[r2SCAN+rVV10] tin monoxide [Pmn2_1], biaxially strained by +2% in the (001) plane, cell otherwise fixed: energy relative to the unstrained cell = 3.350 meV/atom, mean in-plane stress, positive in tension = 1.340 GPa
[HSE] Ge4Si3C [Pm], -3.6% equibiaxial strain in (100): theoretical band gap = 0.00 eV
[r²SCAN] BaPt3P (barium platinum phosphide) [P4mm]: volume = 19.5 Å³/atom
[HSE06+BSE] Ba3OSe2 [P-3m1]: refractive index at 589 nm with excitons = 2.575
[r²SCAN] cadmium hafnate [R-3], in the MgHfO3 lattice: lowest optical phonon at the zone centre (negative if imaginary) = 119.3 cm⁻¹, mean electronic relative permittivity = 4.314, long-wavelength refractive index (mean over directions) = 2.077, birefringence (extraordinary less ordinary index) = -0.102
[PET-OMAD-S (machine-learned potential)] intermetallic Ta4Au [I4/m], +1% equibiaxial strain in (110) (remark: without LO-TO splitting): highest zone-center phonon = 165 cm-1
[HSE] MgGa2Se3Te [P1], -0.75% [010] uniaxial strain: theoretical smallest direct gap = 2.569 eV
[HSE] InB3N4 [P-43m], biaxially strained by +2% in the (111) plane, cell otherwise fixed: theoretical smallest direct gap = 4.516 eV
[r²SCAN] cobalt monoboride [Pnma] (remark: without LO-TO splitting): highest zone-center phonon = 736 cm-1
[HSE06+D3(BJ)] La2SeF2Cl2 [R-3m], -1.2% [1-100] uniaxial strain: theoretical band gap = 3.61 eV
[LDA+SOC] Cu3Sn [P63/mmc]: theoretical band gap = 0.00 eV [observed: Cu3Sn (Cmcm): band gap 0 eV (metallic, no gap)]
[HSE] Ti3Co2Cu3 [P-62m]: volume = 13.3 Å³/atom
[PET-MAD-S 1.6 (machine-learned potential)] ordered Ti2Mo0.5W0.5C2 [Pm], +1.5% equibiaxial strain in (001): energy relative to the unstrained cell = 6.418 meV/atom, mean in-plane stress, positive in tension = 5.780 GPa
[r2SCAN+rVV10] intermetallic ScAgCuMg [F-43m]: density of states within about 0.2 eV of the Fermi level = 0.600 states/eV per atom, mean Fermi velocity = 5.687 10⁵ m/s
[r²SCAN] beta1-trinickel silicide, under +2.25% shear between [110] and [001] (remark: without LO-TO splitting): highest zone-center phonon = 343 cm-1
[mBEEF] Ir3Mg [Cmmm]: density of states within about 0.2 eV of the Fermi level = 0.713 states/eV per atom, mean Fermi velocity = 5.302 10⁵ m/s
[PET-OMAD-S (machine-learned potential)] CdZn2SSe2 [Cm], +3% [100] uniaxial strain, lateral dimensions fixed: energy relative to the unstrained cell = 6.799 meV/atom, uniaxial stress, positive in tension = 3.087 GPa
[GGA-PBEsol] CaAl2Se4 [Cccm]: formation energy = -1.20 eV/atom
[SevenNet-0 (machine-learned potential)] intermetallic PdAuSn [F-43m] (remark: doubtful: the cell is unstable against strain in DFT): elastic constant C11 = 61.71 GPa, elastic constant C12 = 94.33 GPa, elastic constant C44 = -26.74 GPa
[GGA-PBEsol] CaMgScWO6 [Cm]: lowest optical phonon at the zone centre (negative if imaginary) = 120.7 cm⁻¹
[GGA-PBEsol] Ga2Se2Te [C2/m]: volume = 23.8 Å³/atom [observed: Ga2Se2Te (I41md): volume 28.26 Å³/atom (diffraction)]
[GGA-PBEsol] Ti2VPd3Ge3 (titanium vanadium palladium germanide) [Amm2] (remark: not the ground state; doubtful): theoretical band gap = 0.00 eV
[HSE] Ca2Au3Si [R-3m]: formation energy = -0.53 eV/atom
[GGA-PBEsol] Cu2CaGeSe4 [I-42m]: elastic Debye temperature = 164.9 K
[r2SCAN50] β-gallium(II) sulfide [P6_3/mmc]: theoretical band gap = 4.62 eV [observed: band gap 2.5 eV]
[AM05] intermetallic PdCuGa2 [P4/mmm]: density of states within about 0.2 eV of the Fermi level = 0.231 states/eV per atom, mean Fermi velocity = 10.54 10⁵ m/s
[MS-B86bl] InGa2AlSb4 [I-4]: formation energy = -0.14 eV/atom
[vdW-DF-cx] Ba2Cu2SSe2 [C2/m]: formation energy = -1.29 eV/atom
[MACE-MPA-0 (machine-learned potential)] Rb4IrO4 [C2/m]: shear modulus (Hill average) = 13.57 GPa, Young's modulus (Hill average) = 34.59 GPa, Poisson's ratio (Hill average) = 0.274, longitudinal speed of sound in a polycrystal = 2.996 km/s, transverse speed of sound in a polycrystal = 1.671 km/s, elastic Debye temperature = 195.6 K
[DFT-LDA] CdScS2 (cadmium scandium sulfide) [R-3m], in the MgScS2 lattice (remark: without LO-TO splitting): highest zone-center phonon = 336 cm-1
[r²SCAN] ordered Hg0.5Zn0.5Se0.75Te0.25 [Cm]: lattice constant a = 14.17 Å, lattice constant b = 4.264 Å, lattice constant c = 7.371 Å, density = 6.791 g/cm³, mean distance to the nearest neighbour = 2.526 Å, β of the conventional cell = 100.1 °
[r²SCAN] intermetallic Ti3Mn2Fe [P4/mmm], +3% equibiaxial strain in (001) (remark: doubtful; without LO-TO splitting): highest zone-center phonon = 252 cm-1